{"formula": "ordered Hg0.25Cd0.75S0.875Se0.125", "sg": "P3m1", "case": "(11-20) biaxial strain, ε = +1%", "xc": "HSE06", "calculated band gap [eV]": 1.2}
{"formula": "Mn6SiC2F6", "sg": "P-31m", "xc": "LDA", "calculated band gap [eV]": 0.0}
{"formula": "Ru3CuZn4", "sg": "Cmcm", "xc": "PBEsol", "calculated band gap [eV]": 0.0}
{"formula": "magnesium metagermanate", "sg": "R3", "case": "R3 configuration, 88% heteroatomic pairs", "measured": "MgGeO3 (Pbca): optical gap 5.68 eV (polycrystal, 295 K, diffuse reflectance)", "xc": "r2SCAN", "calculated band gap [eV]": 3.5}
{"formula": "Ag3NO3Se", "sg": "R3c", "case": "uniaxially strained by +1.5% along [1-100]", "xc": "PBEsol", "calculated band gap [eV]": 0.6}
{"formula": "MAX-phase V2GaC", "case": "(10-10) plane strained biaxially by +2.4%, remaining dimensions unchanged", "xc": "HSEsol", "calculated band gap [eV]": 0.0}
{"formula": "TaAu2", "sg": "P6/mmm", "xc": "PBEsol", "calculated band gap [eV]": 0.0}
{"formula": "PbHg4S3Se2", "sg": "I4mm", "xc": "HSE06", "calculated band gap [eV]": 0.0}